Calculations on oxygen at the nitrogen position (O_N) (next to 2 In and 4 Sc) in Sc4InN5 (C2/m, #12) (1 in every 15 substituted) with optB88-vdW yield a computed largest energy gap near the Fermi level of 0.835 eV and a computed occupied-unoccupied gap of 0.000 eV. With r2SCAN, we obtain for tin at the aluminum position (Sn_Al) (next to 6 Al and 8 Ru) in Ru2Cu3Al5 (P4/mmm, #123) (1 in every 20 substituted) a substitution energy E_sub of 1.47 eV. Measurements on BiSCl (Pnma) find a band gap of 1.89 eV (experimental value quoted from Springer Materials). Calculations on demicheleite-(Cl) (BiSCl) with PBE+D3(BJ) yield a computed largest energy gap near the Fermi level of 1.805 eV and a computed occupied-unoccupied gap of 1.805 eV. With PBEsol, we obtain for TaSiC2 (P63mc, #186) an incompressibility of 208 GPa. With LDA, we obtain for NaAlSi (P4/nmm) a density of electronic states g(E) within roughly 0.2 eV on either side of the Fermi level of 0.149 states/eV per atom. As measured, NiSi2 (Fm-3m) has a work function of 5.03 eV. Calculations on the (110) surface of NiSi2 (Fm-3m) (7.6 Å film) with PBEsol yield an electron work function of 4.67 eV. Calculations on a nanosheet of Mg2Sb2SeS5 with PBE (remark: doubtful) yield an electron affinity χ of 4.97 eV. Calculations on the (11-20) surface of ZrTaC2 (R-3m) (8.0 Å film) with PBEsol yield a surface energy of 3.55 J m-2.